{"compound": "NbIrNiZn", "space_group": "I-4m2", "method": "PBEsol", "bulk modulus B0 [GPa]": 232}
{"compound": "Cd3STe2", "space_group": "Imm2", "system": "-1% isotropic strain within the (001) plane", "method": "HSE06", "calculated bandgap energy [eV]": 1.34}
{"compound": "LiSb3O4Cl2", "space_group": "Amm2", "system": "+1% isotropic strain within the (100) plane", "method": "vdW-DF3-opt2", "atomic volume [Å³ per atom]": 16.8}
{"compound": "ScCo4Zn", "space_group": "F-43m", "system": "uniaxially strained by +3% along [111]", "method": "PBEsol", "magnetic moment per atom [μ_B/atom]": 0.74}
{"compound": "Sr2OIBr", "space_group": "Ima2", "system": "-1.5% isotropic strain within the (100) plane", "method": "HSE06", "calculated minimum vertical band gap [eV]": 4.797, "E_strain [meV atom⁻¹]": 1.727, "mean biaxial stress (tension positive) [GPa]": -0.622}
{"compound": "SrZrN2", "space_group": "R-3m", "method": "PBEsol", "formation energy per atom [eV/atom]": -1.49}
{"compound": "rock salt scandium monoarsenide", "method": "r2SCAN", "a-axis length [angstrom]": 5.484, "density [g/cm^3]": 4.829, "mean nearest-neighbour distance [angstrom]": 2.742, "average distance from As to its 6 nearest neighbors [angstrom]": 2.742, "expt.": "a = 5.464 Å (diffraction)"}
{"compound": "ordered Sn2Te2.5S0.5", "space_group": "C2/m", "method": "rVV10", "remark": "doubtful: the cell and its end members may not have kept one structure", "mixing energy relative to Sn2Te3 and Sn2S3 in the P-3m1 structure [meV atom⁻¹]": 18.01}
{"compound": "Li2SiS3", "space_group": "Imm2", "method": "r2SCAN", "average lattice thermal conductivity at room temperature [W/mK]": 11.08, "directionally averaged lattice thermal conductivity at room temperature without isotope scattering [W/mK]": 11.23}
{"compound": "RuPtGa2", "space_group": "P4/mmm", "method": "PBEsol", "remark": "without LO-TO splitting", "highest phonon wavenumber at q = 0 (without LO–TO splitting) [cm-1]": 235}
{"compound": "ordered PtI0.75Br1.25", "space_group": "P1", "method": "r2SCAN", "ω_max(Γ) of the simulation cell [cm-1]": 232.8, "mixing energy relative to PtI2 and PtBr2 in the P21/c structure [meV atom⁻¹]": 8.172}
{"compound": "ordered Mg0.75Hg0.25S", "space_group": "Cmmm", "method": "r2SCAN", "remark": "doubtful", "directional harmonic mean hole mass ⟨1/mh*⟩⁻¹ [mₑ]": 0.488}
{"compound": "TiV2Ru", "space_group": "Immm", "method": "r²SCAN+rVV10", "formation energy per atom [eV/atom]": -0.41}
{"compound": "HfAg2In", "space_group": "P2/m", "method": "HSE06", "formation energy per atom [eV/atom]": -0.01}
{"compound": "ordered Si1.5Ge0.5C", "space_group": "Imm2", "method": "r2SCAN", "formation energy per atom [eV/atom]": 0.09}
{"compound": "NbAu2", "space_group": "P6/mmm", "system": "P = 4 GPa", "method": "LDA", "remark": "without LO-TO splitting", "highest phonon wavenumber at q = 0 (without LO–TO splitting) [cm-1]": 198}